Formula, Symmetry, System, Method, Result, observed
orthorhombic HoAsSe, Pnma, -, r2SCAN+rVV10, modulus of rigidity (G) 57 GPa; Young modulus 139 GPa, -
hexagonal Al3Ta5C, P63/mcm, Fe interstitial defect, r2SCAN, change in total magnetic moment of the cell on adding one Fe atom 2.36 Bohr magnetons, -
tetragonal HgAg2SiTe4, I-42m, (001) face, the study of adsorption in HSE06+D4 (starting from r2SCAN+rVV10's structures), carbon adsorption energy E_ads at the HSE06-D4 level 5.06 eV, -
monoclinic Al2GaInO6, Cm, -, r2SCAN, magnetic moment 0.00 Bohr magnetons per atom, -
monoclinic GaMn7Ba16O32, C2/m, -, r2SCAN+U, modulus of rigidity (G) 51 GPa; Young modulus 132 GPa, -
tetragonal AgCuLi4Ge2, I-42d, (102) face, r2SCAN+rVV10, E_vac − E_F 4.00 eV, -
orthorhombic AuZr3N, Cmcm, -, r2SCAN, density 9.17 g/cm3; signed distance to the hull of all other phases (positive above) -70 meV/atom; cohesive energy 6.21 eV atom⁻¹; electronic DOS g(E_F) 0.63 per eV per atom, -
tetragonal Sn3PtBa, I4mm, -, r2SCAN+rVV10, bulk modulus 72 GPa, -
orthorhombic NaK3Se2, Ibam, -, r2SCAN+rVV10, cell volume per atom 32.0 A^3/atom, -
Ge2ON2, Cmc21, (110) surface, r2SCAN, surface formation energy 1.50 J/m2, -
β-silicon nitride, P63/m, -, HSE06, formation energy from the elements -1.19 eV atom⁻¹, "formation enthalpy = -828 kJ/mol, or -1.226 eV/atom (powder, 298.15 K, fluorine combustion calorimetry)"
monoclinic CaTe2O5, P21/c, -, DD-r2SCANH with spin-orbit coupling, minimum direct energy gap less the fundamental gap with the dielectric-dependent hybrid DD-r²SCANH 0.11 eV, -
κ-FeMo4Zr9, -, -, r2SCAN, formation energy from the elements -0.04 eV atom⁻¹, -
BiCu8Ga7O16, P1, -, r2SCAN, density 6.15 g/cm3; signed distance to the hull of all other phases (positive above) 173 meV/atom; cohesive energy 4.36 eV atom⁻¹, -
rhombohedral strontium orthoborate (Sr3(BO3)2), R-3c, ISPIN = 1, r2SCAN, cell volume per atom 13.5 A^3/atom, Sr3(BO3)2 (R-3c): volume = 13.48 Å³/atom (diffraction)
cubic AuRh2Ce, Fm-3m, -, r2SCAN, calculated energy band gap 0.00 eV, -